{"compound": "NiFe", "space_group": "#129", "system": "under biaxial strain of +2% in the (110) plane, other dimensions fixed", "method": "DFT-PBE", "density of states within about 0.2 eV of the Fermi energy [states/eV per atom]": 0.947, "average Fermi velocity [10⁵ m/s]": 2.968, "DOS spin polarization near EF [%]": -62.18, "maximum site-projected spin moment [μ_B]": 2.701, "E(ε) − E(0) [meV/atom]": 8.982, "average in-plane stress (tensile positive) [GPa]": 6.799, "measured": "unstrained NiFe (alloy, Fm-3m): ordered moment = 2.6 μB (for Fe, neutron diffuse scattering)"}
{"compound": "wurtzite SiGe", "space_group": "P63mc", "system": "+1.2% uniaxial strain along [11-20]", "method": "Tersoff (force field)", "remark": "without LO-TO splitting", "maximum zone-center phonon frequency (no LO-TO splitting) [cm^-1]": 445, "measured": "Si0.5Ge0.5 (diamond-type random alloy, Fd-3m): highest zone-centre phonon = 490 cm⁻¹ (film, 300 K, Raman scattering)"}
{"compound": "ScBa2TaO6", "space_group": "#38", "method": "DFT-PBE", "remark": "doubtful: it includes the strain energy of another functional's geometry", "enthalpy of formation [eV/atom]": -3.3}
{"compound": "Mg3Sb2", "space_group": "P-3m1", "system": "+1.6% uniaxial strain along [0001], other dimensions held", "method": "DFT-PBEsol", "mean distance to the closest neighbouring atom [Å]": 2.885, "shortest Sb–neighbor distance in the first coordination shell [Å]": 2.831, "first-shell Sb bond distance (max.) [Å]": 3.100}
{"compound": "InAlPAs", "space_group": "#6", "method": "HSE06@PBE", "computed smallest direct gap [eV]": 1.793}
{"compound": "Mg4ZnO5", "space_group": "I4/mmm", "method": "DFT-r2SCAN", "conduction-band effective mass [m₀]": 0.37}
{"compound": "h-BN-type magnesium oxide", "method": "DFT-PBEsol", "mean atomic volume [Å3/atom]": 11, "measured": "MgO (Fm-3m): volume = 9.33 Å³/atom (298 K, diffraction)"}
{"compound": "InSbO2S2", "space_group": "Cmmm", "method": "MACE-MPA-0 (machine-learned potential)", "mean atomic volume [Å3/atom]": 19}